Simulation summary

[DFT (PBE)] tetragonal Ba1 O4 Ru1 Sr1 [I4mm, #107], +2% biaxial strain in the (001) plane: volume = 15.4 Å^3/atom
[DFT (PBEsol)] CoCu [Pm-3m], on the lattice of CoPd: average nearest-neighbor distance = 2.555 Å, average Cu-site bond length (8 nearest neighbors) = 2.555 Å
[DFT (PBEsol)] rhombohedral Al2 B2 O7 Pb1 [R32, #155]: calculated E_g = 4.42 eV
[HSE06@PBE] Lu2O3 [R-3c]: calculated lowest direct bandgap = 6.180 eV [experimental value: Lu2O3 (Ia-3): band gap = 5.5 eV (optical edge)]
[DFT-LDA] trigonal As1 Ga3 P2 [P3m1, #156], on the lattice of In3P2As (remark: doubtful): second-order elastic constant C44 = 32.98 GPa, Poisson's ratio (Hill) = 0.002, longitudinal wave speed c_L in a polycrystal = 4.280 km s⁻¹, polycrystalline shear wave velocity = 3.024 km s⁻¹, Debye temperature from elastic constants = 330.4 K
[DFT (PBEsol)] orthorhombic Ga2 Li1 Na1 Se4 [C2221, #20]: lowest zone-centre optic mode frequency (negative when imaginary) = 19.53 1/cm
[PET-MAD-S 1.6 (machine-learned potential)] orthorhombic Al1 As1 In1 P1 [Pmm2, #25]: volume = 24.2 Å^3/atom
[vdW-DF2] beta-quartz SiO2, +1% uniaxial strain along [0001]: volume = 14.4 Å^3/atom [experimental value: unstrained SiO2 (P6222): volume = 13.23 Å³/atom (diffraction)]
[HSE06@PBE] cubic F3 In1 [Pm-3m, #221], -3% biaxial strain in the (110) plane: calculated lowest direct bandgap = 6.469 eV [experimental value: unstrained F3 In1 (R-3c): band gap = 8.2 eV]
[PBEsol+D3(BJ)] orthorhombic B1 La1 O3 [Pnma, #62]: calculated E_g = 4.76 eV
[DFT (PBE)] hexagonal Au1 Mn1 P1 [P-62m, #189], on the lattice of MnNiP: average nearest-neighbor distance = 2.202 Å, average Au-site bond length (4 nearest neighbors) = 2.254 Å
[DFT-LDA] hexagonal Mo3 O8 W1 [P-6m2, #187], +1% uniaxial strain along [1-100]: electron effective mass m* = 0.64 m_e